DFT results

HgF in #139; PBEsol; ΔH_f -1.2 eV atom⁻¹ [expt.: formation enthalpy = -485 kJ/mol for Hg2F2 (298 K)]
Sc2Co in I4/mcm; r2SCAN0; ΔH_f -0.1 eV atom⁻¹ [expt.: formation enthalpy = -80.2 kJ/mol (give or take 0.02, by direct synthesis calorimetry)]